First-principles data

| Compound | Space group | Case | Theory | Remark | V/N [Å³/atom] | experiment |
|---|---|---|---|---|---|---|
| ScSi2NbO8 | I-4m2 | -2.4% biaxial strain in the (110) plane | r2SCAN meta-GGA | - | 10.2 | - |
| TiTaRu2 | P4/mmm | +1% biaxial strain in the (110) plane | PET-MAD-S 1.6 (machine-learned potential) | - | 15.4 | - |
| MnRb2Se2 | Ibam, orthorhombic | - | DFT (PBE) | - | 34.1 | volume 33.13 Å³/atom (diffraction) |
| ZnCdO2 | P3m1, trigonal | under 10 GPa | PET-OMAD-S (machine-learned potential) | - | 12.8 | - |
| In2AsSb | R3m | -1% uniaxial strain along [1-100] | DFT (PBEsol) | - | 31.3 | - |
| Mn2Pb2Si2O9 | C2221, orthorhombic | - | PBE+U | - | 14.5 | - |
| In2Cu | C2/m, monoclinic | - | PET-MAD-S 1.6 (machine-learned potential) | - | 20.6 | - |
| Nb2SSe3 | P3m1 | - | PBE+D3(BJ) | - | 20.6 | - |
| CrReO4 | Immm, orthorhombic | uniaxial strain ε = +1.5% along [001] | MACE-MPA-0 (machine-learned potential) | - | 10.9 | unstrained CrReO4 (C2/m): volume 10.23 Å³/atom (diffraction) |
| beta′-ZnAg | Pm-3m, cubic | - | PET-OMat-S (machine-learned potential) | - | 16.1 | volume 15.72 Å³/atom (diffraction) |
| Al4InScN6 | Cm, monoclinic | ε_biax = +3% in the (001) plane | CHGNet 0.3.0+D3(BJ) (machine-learned potential) | - | 11.9 | - |
| Sn7Si5 | P3m1, trigonal | - | SevenNet-l3i5 (machine-learned potential) | - | 28.9 | - |
| alpha-GeTe | R3m, rhombohedral | - | SevenNet-l3i5 (machine-learned potential) | - | 28.4 | GeTe (Fm-3m): volume 27.16 Å³/atom (diffraction) |
| Re4S5SeTe2 | P3m1, trigonal | under 2 GPa | PBE+D3(BJ) | - | 18.0 | - |
| HgBaF4 | R-3m, rhombohedral | - | DFT (PBEsol) | - | 16.9 | - |
| Mn2SbCl | P3m1, trigonal | - | DFT (PBEsol) | doubtful: the cell's symmetry or starting geometry may have kept it from a lower structure | 25.3 | - |
| LuYO3 | P3m1, trigonal | ε_biax = +3% in the (0001) plane | CHGNet 0.3.0 (machine-learned potential) | - | 13.5 | - |
| fluorite-type CoSi2 | Fm-3m, cubic | under 3 GPa | PW91 | - | 12.7 | CoSi2 (Fm-3m) at ambient pressure: volume 12.87 Å³/atom (diffraction) |
| LiH | Fm-3m, cubic | ε_biax = +2% in the (001) plane | DFT (PBEsol) | - | 8.1 | unstrained LiH (Fm-3m): volume 8.16 Å³/atom (diffraction) |
| zinc-blende AlP | - | - | PBE+D3 | - | 20.5 | - |
| V2YNa3O8 | P-3m1, trigonal | - | PBE+U | - | 15.2 | - |
| TaAgN2 | R-3m, rhombohedral | - | DFT (PBE) | - | 12.8 | - |
| CaZn2Sb2 | P-3m1 | - | PET-OMat-S (machine-learned potential) | - | 26.2 | volume 25.50 Å³/atom (diffraction) |
| cubic Laves phase Al2Y | - | - | rev-vdW-DF2 | - | 20.3 | - |
| FeB | Pnma | -0.5% biaxial strain in the (001) plane | MACE-MPA-0 (machine-learned potential) | - | 7.8 | unstrained FeB (Pnma): volume 8.23 Å³/atom (300 K, diffraction) |
| AgCaAs | P63/mmc, hexagonal | - | PET-MAD-S 1.6 (machine-learned potential) | - | 22.4 | AgCaAs (P-62m): volume 21.32 Å³/atom (diffraction) |
| InGaAlAs3 | P3m1 | +1.5% uniaxial strain along [11-20] | PBE+D3(BJ) | - | 25.0 | - |
| Zn2HgCd3Se6 | P3m1, trigonal | - | DFT (PBE) | - | 27.8 | - |
| MnPd | P-3m1, trigonal | - | DFT (PBEsol) | doubtful | 12.5 | MnPd (P4/mmm): volume 14.84 Å³/atom (diffraction) |
| anti-Ruddlesden-Popper Ca4Sb2O | I4/mmm, tetragonal | - | DFT (PBEsol) | - | 24.8 | volume 25.53 Å³/atom (diffraction) |
| β-Si3N4 | P63/m | +1% uniaxial strain along [11-20] | DFT (PBE) | - | 10.7 | unstrained Si3N4 (P63/m): volume 10.39 Å³/atom (200 K, diffraction) |
| GeSi3 | P3m1 | -3% biaxial strain in the (0001) plane | Tersoff (force field) | - | 19.7 | - |